Computed values

Q: What does optB88-vdW give for Cd₄S₃Se in P3m1 (-0.5% (0001) biaxial strain)?
A: The computed lowest direct bandgap is 0.616 eV.

Q: What does GW (G0W0 from PBE) give for Li₆NBr₃ in C2/m?
A: The computed lowest direct bandgap is 3.894 eV.

Q: What does PBE+U give for LiPtCoF₆ in Cc?
A: The ΔHf is -2.14 eV atom⁻¹.

Task: estimate the LDA result for GdBi in Fm3̄m (-1.6% (111) biaxial strain).
Answer: magnetization M 3.52 μB per atom

Q: What does r2SCAN give for MnRh₂O₄ in Fd3̄m (under +6.75% shear between [001] and [110])?
A: The magnetization M is 0.00 μB per atom.

Task: estimate the MACE-MPA-0 (machine-learned potential) result for Ru in Im3̄m.
Answer: cell volume per atom 14.5 Å³/atom
In experiments on Ru (P63/mmc), the volume is 13.57 Å³/atom (diffraction).

Task: estimate the GFN1-xTB (tight binding) result for InAl₅P₆ in Cm ([010] axis strained uniaxially by -1%).
Answer: cell volume per atom 22.2 Å³/atom

Task: estimate the GFN1-xTB (tight binding) result for WMo₃S₈ in Pmm2 (-1% (010) biaxial strain) (remark: doubtful: it relaxed to a cell whose proportions differ from the given one's by over 8%).
Answer: hole eff. mass (directional harmonic avg.) 1.015 m0, energy difference ΔE with respect to the unstrained lattice 2.231 meV atom⁻¹ and average in-plane normal stress (+ tensile, − compressive) -2.074 GPa

Q: What does PBEsol give for Al2PAs in P3m1?
A: The ΔHf is -0.49 eV atom⁻¹.

Task: estimate the PBEsol result for NbTa₂ in P3̄m1 (remark: without LO-TO splitting).
Answer: highest Γ-point phonon frequency 171 cm^-1

Task: estimate the r2SCAN result for gamma-CuBr in F4̄3m (remark: without LO-TO splitting).
Answer: highest Γ-point phonon frequency 137 cm^-1
As measured, it has a highest zone-centre phonon of 135 cm⁻¹ (77 K, inelastic neutron scattering).

Q: What does PBEsol give for Ta₃VW₂N₆ in Pmm2 (+1.5% (001) biaxial strain)?
A: The computed E_gap is 0.00 eV.

Task: estimate the HSE06 result for Cd₅Se₂Te₃ in I4̄m2 (under +2.4% shear between [110] and [001]).
Answer: computed E_gap 1.39 eV
Experiment gives unstrained CdSe0.4Te0.6 (alloy) a band gap of 1.32 eV (minimum of gap versus composition).

Q: What does WC give for HfC in P6₃/mmc?
A: The density of states N(E) averaged over approximately EF ± 0.2 eV is 0.087 states/eV per atom.

Task: estimate the PBEsol result for YSc₂InN₄ in Pmm2 (+1% (001) biaxial strain).
Answer: lattice parameter a 3.303 Å, unit-cell parameter b 4.674 Å, c 6.490 Å, density ρ 5.796 g/cm³, mean NN distance 2.271 Å and smallest first-neighbour distance of yttrium 2.341 Å

Task: estimate the PBEsol result for MgZn2O3 in Cmc21 (-1% uniaxial strain along [010]).
Answer: cell volume per atom 11.8 Å³/atom

Q: What does r2SCAN give for TaN in P6₃/mmc?
A: The frequency of the lowest Γ-point optical mode (negative values denote imaginary frequencies) is 119.7 cm^-1.

Q: What does r2SCAN give for ZrTa₄C₅ in R3̄m ([0001] axis strained uniaxially by +2.4%)?
A: The density of states N(E) averaged over approximately EF ± 0.2 eV is 0.280 states/eV per atom, the energy difference ΔE with respect to the unstrained lattice is 9.216 meV atom⁻¹ and the uniaxial stress (tension positive) is 10.73 GPa.

Task: estimate the PBEsol result for ZrWMo₄N₆ in P3m1 ([11̄00] axis strained uniaxially by -3%).
Answer: density of states N(E) averaged over approximately EF ± 0.4 eV 0.416 states/eV per atom, energy difference ΔE with respect to the unstrained lattice 14.51 meV atom⁻¹ and uniaxial stress (tension positive) -15.20 GPa

Task: estimate the PET-OMat-S (machine-learned potential) result for ScYN₂ in P4/mmm (remark: without LO-TO splitting).
Answer: highest Γ-point phonon frequency 507 cm^-1

Q: What does SevenNet-l3i5 (machine-learned potential) give for IrCo2NiGe2 in P-4m2?
A: The cell volume per atom is 13.2 Å³/atom.

Task: estimate the LDA result for Sn₃Ge₃N₈ in Pm (+2.25% (001) biaxial strain).
Answer: electron effective mass m* 0.15 m0

Task: estimate the PBEsol result for CuTaTe₃ in Amm2.
Answer: density of states N(E) averaged over approximately EF ± 0.2 eV 0.604 states/eV per atom

Task: estimate the MEAM (force field) result for 6H-SiC in P6₃mc.
Answer: cell volume per atom 10.4 Å³/atom
Experimentally, SiC (P63mc) has a volume of 10.36 Å³/atom (6-layer polytype, diffraction).